Within PET-MAD-S 1.6 (machine-learned potential), HfTaNb$_{2}$N$_{4}$ (hafnium tantalum niobium nitride) (space group P3m1) is found to have an average volume per atom of 10.8 Å^3/atom. In experiments on PtPb4 (P4/nbm), the volume is 26.55 Å³/atom (diffraction). Within SevenNet-0 (machine-learned potential), intermetallic PtPb$_{4}$ (space group P4/nbm) is found to have an average volume per atom of 28.7 Å^3/atom. When unstrained GaAs (F-43m) is measured, the volume is 22.59 Å³/atom (diffraction). Within PBE, wurtzite GaAs (space group P6$_{3}$mc) (biaxially strained by +3% in the (0001) plane) is found to have an average volume per atom of 24.9 Å^3/atom. Within PBE, La3 N3 O4 Ti2 (space group I$\bar{4}$m2) (ε_[110] = -2%, uniaxial) is found to have an average volume per atom of 13.4 Å^3/atom. Within PBE, ordered Hf$_{0.5}$Zr$_{0.5}$O$_{2}$ (space group Cmmm) (biaxially strained by -1.5% in the (001) plane) is found to have an average volume per atom of 12.7 Å^3/atom. Within PBEsol, intermetallic TiTaNb$_{2}$Co$_{4}$ (space group Amm2) (ε_[001] = +1.6%, uniaxial) is found to have an average volume per atom of 13.4 Å^3/atom. Within PET-OMAD-S (machine-learned potential), ordered Hf$_{0.5}$Zr$_{0.5}$Si$_{0.5}$Ge$_{0.5}$ (space group Pmm2) is found to have an average volume per atom of 17.9 Å^3/atom. Within MACE-MPA-0 (machine-learned potential), Ge2BiSb3Te8 (space group Cm) (at 1 GPa) is found to have an average volume per atom of 30.1 Å^3/atom. ordered WSe$_{1.5}$Te$_{0.5}$ (space group P3m1) was studied in rev-vdW-DF2, where its average volume per atom equals 21.7 Å^3/atom. RuCo$_{3}$Si$_{8}$ (ruthenium cobalt silicide) (space group Cmmm) was studied in MACE-MPA-0 (machine-learned potential), where its average volume per atom equals 13.5 Å^3/atom. ordered In$_{0.25}$Ga$_{0.75}$Se (space group Cm) (biaxially strained by +0.8% in the (100) plane) was studied in PET-MAD-S 1.6+D3(BJ) (machine-learned potential), where its average volume per atom equals 25.9 Å^3/atom. Within r²SCAN+rVV10, AlP (space group P63/mmc) is found to have an average volume per atom of 25.7 Å^3/atom. Within PBEsol, ZrSe2 (space group P42/nmc) is found to have an average volume per atom of 23.3 Å^3/atom. La1 O6 Sb1 Sr1 Zn1 (space group F$\bar{4}$3m) was studied in PBEsol+U, where its average volume per atom equals 12.6 Å^3/atom. C1 Ge2 Si1 (space group Pmm2) was studied in PET-OMat-S (machine-learned potential), where its average volume per atom equals 17.1 Å^3/atom. Within vdW-DF-cx, TiWO5 (space group I4mm) is found to have an average volume per atom of 17.4 Å^3/atom.